Computed values

We ran HSE on RbBaCl<sub>3</sub> in R-3 and found that its computed smallest valence-to-conduction band separation at the same k-point is 6.49 eV.
When Hf<sub>3</sub>O<sub>4</sub>F<sub>4</sub> in Cmmm is calculated with PBE0, the computed smallest valence-to-conduction band separation at the same k-point is 6.93 eV, the theoretical density is 7.50 g/cm^3 and the energy above the convex hull of competing phases is 3 meV atom⁻¹.
When Ca<sub>2</sub>AsCl in R-3m is calculated with HSEsol, the computed smallest valence-to-conduction band separation at the same k-point is 2.09 eV, the theoretical density is 3.04 g/cm^3 and the energy above the convex hull of competing phases is 24 meV atom⁻¹.
When potassium triborate in Cc is calculated with HSE, the computed smallest valence-to-conduction band separation at the same k-point is 6.32 eV.
When K2NaAlF6 in Fm-3m is calculated with r2SCAN+U, the computed smallest valence-to-conduction band separation at the same k-point is 8.19 eV.
When Sn2SbS2I3 (Cmcm) is measured, the band gap is 1.5 eV (photoconductivity). We ran HSE on Sn2SbS2I3 in Cmc21 and found that its computed smallest valence-to-conduction band separation at the same k-point is 1.36 eV.
When Sr2TiReO6 in P4/mmm is calculated with HSE, the computed smallest valence-to-conduction band separation at the same k-point is 2.38 eV and the theoretical density is 6.91 g/cm^3.
We ran r²SCAN on SrB<sub>2</sub>O<sub>3</sub>F<sub>2</sub> in P2<sub>1</sub>2<sub>1</sub>2<sub>1</sub> and found that its computed smallest valence-to-conduction band separation at the same k-point is 8.55 eV.
Experimentally, SrO2 (I4/mmm) has a density of 4.71 g/cm³ (tetragonal, X-ray density). We ran HSE on strontium peroxide in I4/mmm and found that its computed smallest valence-to-conduction band separation at the same k-point is 4.60 eV, its theoretical density is 4.74 g/cm^3 and its energy above the convex hull of competing phases is 27 meV atom⁻¹.
We ran r2SCAN+U on BaFeSi2O6 in P-1 and found that its computed smallest valence-to-conduction band separation at the same k-point is 2.86 eV.
We ran r2SCAN+U+rVV10 on CoTiI<sub>5</sub> in Cmme and found that its computed smallest valence-to-conduction band separation at the same k-point is 1.41 eV.
When Sr<sub>5</sub>Mn<sub>3</sub>As<sub>2</sub>F<sub>10</sub> in Cm is calculated with r2SCAN+U, the computed smallest valence-to-conduction band separation at the same k-point is 1.54 eV.
We ran r2SCAN+D4 on S8O in Cmc21 and found that its computed smallest valence-to-conduction band separation at the same k-point is 2.48 eV.
We ran r2SCAN+U on CsCoO<sub>2</sub> in C2/c and found that its computed smallest valence-to-conduction band separation at the same k-point is 1.82 eV.
Experimentally, ScNbO4 (monoclinic wolframite-type, P2/c) has a band gap of 4.8 eV (powder, UV-vis diffuse reflectance). When scandium niobate in C2/m is calculated with HSE, the computed smallest valence-to-conduction band separation at the same k-point is 5.31 eV.
In the lab, LiNbO3 (R3c) shows a smallest direct gap of 4.12 eV (optical absorption). We ran HSE on ilmenite-type LN and found that its computed smallest valence-to-conduction band separation at the same k-point is 5.50 eV.
When Ba<sub>6</sub>N<sub>3</sub>Br<sub>2</sub>Cl in P-3m1 is calculated with HSE, the computed smallest valence-to-conduction band separation at the same k-point is 1.91 eV.
We ran r2SCAN+rVV10 on K<sub>3</sub>ZnH<sub>5</sub> in I4/mcm and found that its computed smallest valence-to-conduction band separation at the same k-point is 4.16 eV.
When LiAgGa2S4 in I-4 is calculated with HSE, the computed smallest valence-to-conduction band separation at the same k-point is 3.21 eV.
We ran GGA-PBE on tungsten thiotetrabromide in P-1 and found that its computed smallest valence-to-conduction band separation at the same k-point is 1.39 eV.
We ran r2SCAN+U on Ba<sub>3</sub>FeO<sub>4</sub> in P6<sub>3</sub>/m and found that its computed smallest valence-to-conduction band separation at the same k-point is 2.77 eV.
When CsPS<sub>3</sub> in Immm is calculated with HSE, the computed smallest valence-to-conduction band separation at the same k-point is 2.99 eV.
We ran PBE0 on cesium heptafluorotungstate(VI) in R3m and found that its computed smallest valence-to-conduction band separation at the same k-point is 7.31 eV, its theoretical density is 4.33 g/cm^3 and its energy above the convex hull of competing phases is -84 meV atom⁻¹.
We ran HSE on Cu2Be7Te8 in P-4m2 and found that its computed smallest valence-to-conduction band separation at the same k-point is 2.03 eV.
When V<sub>2</sub>F<sub>9</sub> in P1 is calculated with r2SCANh, the computed smallest valence-to-conduction band separation at the same k-point is 0.94 eV and the theoretical density is 3.20 g/cm^3.
Experiment gives Sr2MgWO6 (I4/m) an optical gap of 3.6 eV (at room temperature, from the onset of optical absorption). We ran HSE on strontium magnesium tungstate in I4/m and found that its computed smallest valence-to-conduction band separation at the same k-point is 4.51 eV.
We ran rev-vdW-DF2 on Li<sub>2</sub>ErYTe<sub>4</sub> in R-3m (remark: 4f levels left out) and found that its computed smallest valence-to-conduction band separation at the same k-point is 1.73 eV.
When NiSO<sub>4</sub>·H<sub>2</sub>O in C2/c is calculated with r2SCAN+U, the computed smallest valence-to-conduction band separation at the same k-point is 4.38 eV.
We ran r2SCANh on Zr<sub>2</sub>ON<sub>2</sub> in Ibca and found that its computed smallest valence-to-conduction band separation at the same k-point is 2.85 eV, its theoretical density is 5.80 g/cm^3 and its energy above the convex hull of competing phases is 11 meV atom⁻¹.
When LiTl<sub>2</sub>O<sub>2</sub>F<sub>3</sub> in R-3m is calculated with HSE, the computed smallest valence-to-conduction band separation at the same k-point is 1.80 eV.
We ran HSE on PbSnS<sub>2</sub> in Pmn2<sub>1</sub> and found that its computed smallest valence-to-conduction band separation at the same k-point is 1.72 eV.
When NaCuSe in P4/nmm is calculated with HSE, the computed smallest valence-to-conduction band separation at the same k-point is 1.19 eV and the theoretical density is 4.80 g/cm^3.